Computed values

Q: What does r2SCAN+U give for HgBe2CrF6 (space group C2/m)?
A: The energy of formation is -2.87 eV per atom.

Q: What does PBE give for BaI8 (space group #67)?
A: The calculated least direct gap is 1.53 eV.

Task: estimate the r2SCAN+U result for CuCrF5 (space group #15).
Answer: density 4.13 g/cm³ and energy above competing phases 25 meV/atom

Q: What does PBE give for BaPt (space group Pm-3m)?
A: The density is 9.68 g/cm³, the energy above competing phases is 117 meV/atom, the cohesive energy is 4.39 eV/atom and the states at Fermi level is 0.02 per eV per atom.

Q: What does PBE give for Cr3Re2 (space group #139)?
A: The calculated band gap is 0.00 eV.

Q: What does r2SCAN+U give for RbNiCl3 (space group #194)?
A: The largest atomic moment is 1.67 μB, the magnetisation is 0.00 T and the lead of parallel spins over the best other order is -5 meV per magnetic atom.
Experimentally, it has an ordered moment of 1.6 μB (for Ni, extrapolated to 0 K).

Task: estimate the r2SCAN+rVV10 result for La2NiBi4 (space group #115).
Answer: net moment 0.00 μB per atom

Task: estimate the r²SCAN result for CoVMoO6 (space group #113).
Answer: density 5.38 g/cm³, energy above competing phases 42 meV/atom and cohesive energy 5.62 eV/atom

Task: estimate the r2SCAN+U result for Fe2GaMoO6 (space group #146).
Answer: energy above competing phases 45 meV/atom

Task: estimate the PBE result for chalcopyrite CuAlS2.
Answer: net moment 0.00 μB per atom

Q: What does PBEsol+DMFT at 600 K with U = 7.8 eV and a fixed double counting, paramagnetic give for CaLaNi10 (space group #191) (u: 7.8, double counting: fixed, kelvin: 600)?
A: The paramagnet's gap by DMFT is 0.0 eV, the mass enhancement by DMFT is 1.9, the electronic heat capacity coefficient γ by DMFT, per formula unit is 82.9 mJ/(mol K²), the paramagnet's largest lasting local moment along one axis by DMFT is 0.3 μB and the largest instantaneous local moment along one axis by DMFT is 1.02 μB.

Task: estimate the r²SCAN result for MnSnS3 (space group #161).
Answer: net moment 0.00 μB per atom

Q: What does r²SCAN give for Ti2NiPd (space group #59)?
A: The energy of formation is -0.42 eV per atom.

Task: estimate the PBE result for CsTmZnTe3 (space group Cmcm).
Answer: volume 37.0 Å³ per atom
Experiment gives it a volume of 34.86 Å³/atom (153 K, diffraction).

Task: estimate the r²SCAN result for Fe2GaGe2 (space group #12).
Answer: energy of formation 0.10 eV per atom

Task: estimate the PBE result for LiZrTiSi2 (space group #136).
Answer: density 4.09 g/cm³, energy above competing phases 162 meV/atom, cohesive energy 4.99 eV/atom and states at Fermi level 0.39 per eV per atom